InAlPSb (R3m), -1.2% uniaxial strain along [1-100] / AM05 / calculated VBM–CBM gap 0.00 eV
Al₂MnTe₄ (I4̄2m, tetragonal), applied [001]–[110] shear of +1.12% / DFT-LDA / calculated VBM–CBM gap 0.64 eV
In5P4Sb (Imm2), -3.6% biaxial strain in the (100) plane, other dimensions held / GGA-PBEsol / calculated VBM–CBM gap 0.39 eV
W₃HfS₆Te₂ (P3m1, trigonal) / HSE06+D3(BJ) / calculated VBM–CBM gap 0.00 eV
cubic AlAs, biaxial ε∥ = -1%, (111) plane / DD-r2SCANH / calculated VBM–CBM gap 2.22 eV; vs measured: unstrained AlAs (F-43m): band gap = 2.23 eV (4 K)
Cu3Au-type Pt₃Hf / HSE / calculated VBM–CBM gap 0.00 eV
ZrTe (P4/nmm, tetragonal), biaxial ε∥ = -2.4%, (001) plane / DFT-LDA / calculated VBM–CBM gap 0.00 eV
MgGa4P4S (R3m), on the lattice of CdGa4P4S / RS-DDH / calculated VBM–CBM gap 2.05 eV
TlYSe₂ (P6₃/mmc, hexagonal) / DD-RSH-CAM / calculated VBM–CBM gap 1.94 eV
IrNiRu₂Sr₂As₄ (C222, orthorhombic), biaxial ε∥ = -2.4%, (010) plane / rev-vdW-DF2 / calculated VBM–CBM gap 0.00 eV
ordered SnSSe₀.₅Te₀.₅ (P3m1, trigonal), uniaxial strain ∥ [11̄00]: -0.5% / LDA (VWN) / calculated VBM–CBM gap 0.00 eV
ordered Zn₀.₅Hg₀.₅Te (P3m1, trigonal), biaxial ε∥ = -1.5%, (112̄0) plane / HSE / calculated VBM–CBM gap 0.75 eV
TlCu3S2 (P-3m1) / GGA-PBEsol / calculated VBM–CBM gap 0.56 eV
Ir₂CoTa (I4̄m2, tetragonal) / HSE / calculated VBM–CBM gap 0.00 eV
Hg₂Cd₂SnSe₅ (I4̄m2, tetragonal) / HSE / calculated VBM–CBM gap 0.54 eV
BiSeCl (R3m, rhombohedral) / DFT-LDA / calculated VBM–CBM gap 1.16 eV
PdRhAs (F4̄3m, cubic) / HSEsol+SOC / calculated VBM–CBM gap 0.00 eV
SnAlMg₄ (P4/mmm, tetragonal) / GGA-PBEsol / calculated VBM–CBM gap 0.00 eV
Ga₃Zr₅HfN₃ (Cm, monoclinic) / HSE / calculated VBM–CBM gap 0.00 eV
Rb₂Te₅ (C2/m, monoclinic) / HSE / calculated VBM–CBM gap 0.90 eV
Ge₇C (Amm2, orthorhombic), biaxial ε∥ = +0.8%, (001) plane / r²SCAN / calculated VBM–CBM gap 0.00 eV
LaCuSnS3 (Ama2) / r2SCANh+SOC / calculated VBM–CBM gap 2.04 eV
B₂NP (P4̄m2, tetragonal), biaxial ε∥ = -1%, (001) plane / rSCAN / calculated VBM–CBM gap 0.69 eV
alpha-Bi₂SeO₅ / AK13 / calculated VBM–CBM gap 3.87 eV